* PbBi₂SnO₆ (space group R32), at 6 gigapascals: r2SCAN calculated smallest direct gap 1.155 eV
* TaWTi (space group P3m1): PBE volume 17.6 Å³ per atom
* FeAlO₃ (space group R32), at 2 gigapascals: r2SCAN volume 9.2 Å³ per atom [measured: FeAlO3 (Pna21) at ambient pressure: volume 9.82 Å³/atom (30 K, diffraction)]
* MgSnGe₂O₇ (space group C2), at the lattice parameters of CdSnGe₂O₇: r2SCAN mean distance to the nearest neighbour 1.825 Å, mean distance from the Mg site to its 4 nearest neighbours 2.137 Å
* MnFe₄Pt₂Ni₃ (space group Pm), uniaxial strain ε = -1% along [010]: PBE density of states within about 0.2 eV of the Fermi level 0.717 states/eV per atom, spin polarisation near the Fermi level -40.05 %, largest spin moment on one atom 3.316 μB, energy relative to the unstrained cell 0.958 meV/atom, uniaxial stress, positive in tension -2.315 GPa
* Na₆SnWO₈ (space group P2), under biaxial strain of -1.2% in the (001) plane: PET-MAD-S 1.6 (machine-learned potential) volume 11.8 Å³ per atom
* γ-Si₃N₄ (space group Fd-3m), under biaxial strain of -1.6% in the (001) plane: PBEsol volume 8.1 Å³ per atom [measured: unstrained Si3N4 (P63/m): volume 10.39 Å³/atom (200 K, diffraction)]
* AuPTe₂O₈ (space group P2): LDA (remark: doubtful) mean electron effective mass 1.20 electron masses
* Pb3CdTe4 (space group R-3m): PBEsol (remark: doubtful) mean electronic relative permittivity 28.95, long-wavelength refractive index (mean over directions) 5.380
* In₄AsN₃ (space group P-43m), uniaxial strain ε = +2.25% along [111]: PBE lattice constant a 5.345 Å, density 6.268 g/cm³, mean distance to the nearest neighbour 2.280 Å, shortest distance from N to its first shell of neighbours 2.239 Å, longest distance from N to its first shell of neighbours 2.265 Å, mean transverse strain -0.584 %
* MnGe₃S₂Se₂ (space group Imm2), under biaxial strain of -3% in the (001) plane: MACE-MPA-0 (machine-learned potential) energy relative to the unstrained cell 19.84 meV/atom, mean in-plane stress, positive in tension -5.181 GPa
* Al₈Te₃Se₃S₂ (space group Pm): PET-MAD-S 1.6+D3(BJ) (machine-learned potential) shear modulus (Hill average) 15.70 GPa, Young's modulus (Hill average) 39.55 GPa
* BaSrTi₂O₆ (space group Pmm2), at 6 gigapascals: PBEsol longest distance from Ba to its first shell of neighbours 2.808 Å, change in volume -3.459 %
* SrHF (space group F-43m), under biaxial strain of +0.75% in the (001) plane: PET-OMAD-S+D3(BJ) (machine-learned potential) energy relative to the unstrained cell 0.542 meV/atom, mean in-plane stress, positive in tension 0.738 GPa
* Mg₃Ag₂S₄ (space group P-43m): PBE+D3(BJ) volume 22.3 Å³ per atom
* K₂TaBiO₆ (space group Fm-3m): PBE formation energy -1.87 eV per atom
* HfTiO₄ (space group Pmn2₁): PBEsol longest distance from Hf to its first shell of neighbours 2.079 Å
* NaLaMoO₅ (space group P4/nmm): AM05 mean electron effective mass 6.65 electron masses
* Hf₃NbFe₈ (space group P3m1), NSP calculation: PBE lattice constant a 4.814 Å, density 11.18 g/cm³, mean distance to the nearest neighbour 2.520 Å
* MgCdZnS₃ (space group P3m1): PBE static dielectric constant 8.9
* BiRuV₂O₆ (space group R3): PET-OMat-S (machine-learned potential) (remark: not the ground state) bulk modulus 156 GPa
* CoNiIn₂ (space group P4/mmm), under biaxial strain of -2.4% in the (001) plane: LDA density of states within about 0.2 eV of the Fermi level 0.614 states/eV per atom, mean Fermi velocity 4.124 10⁵ m/s, spin polarisation near the Fermi level 9.63 %, largest spin moment on one atom 0.302 μB, energy relative to the unstrained cell 5.259 meV/atom, mean in-plane stress, positive in tension -2.246 GPa
* Al₂AsSb (space group R3m): LDA mean electron effective mass 0.10 electron masses
* wurtzite SiGe (space group P6₃mc): HSE06@PBE calculated band gap 0.97 eV [measured: Si0.5Ge0.5 (alloy, amorphous): optical gap 1.45 eV (film, hydrogenated a-Si,Ge:H, about 50 at.% Ge, glow discharge, Tauc plot)]
* In₃GaTe₄ (space group I-42m): r2SCAN volume 32.2 Å³ per atom
* CsKMnF₆ (space group F-43m), at the lattice parameters of CsRbMnF₆: PBE+U net magnetic moment 0.33 μB per atom
* Al2NP (space group P3m1), -1% biaxial strain in the (11-20) plane: PET-OMAD-S (machine-learned potential) volume 14.8 Å³ per atom
* TiV2NbO8 (space group Pmmm): PET-OMat-S (machine-learned potential) volume 11.1 Å³ per atom
* CsCl-type RuAl: revTPSS volume 13.2 Å³ per atom [measured: volume 13.39 Å³/atom (diffraction)]
* CuZnO₂ (space group P-4m2), under biaxial strain of +3% in the (001) plane: r2SCAN density of states within about 0.2 eV of the Fermi level 0.574 states/eV per atom
* double perovskite Cs₂CuBiCl₆: r2SCAN volume 28.9 Å³ per atom
* 2H-WS2 (space group P63/mmc): vdW-DF-C09 hole mass (harmonic mean over directions) 0.616 m_e [measured: WS2 (single layer, P63/mmc): hole mass 0.4 m_e (monolayer, film, 110 K, ARPES)]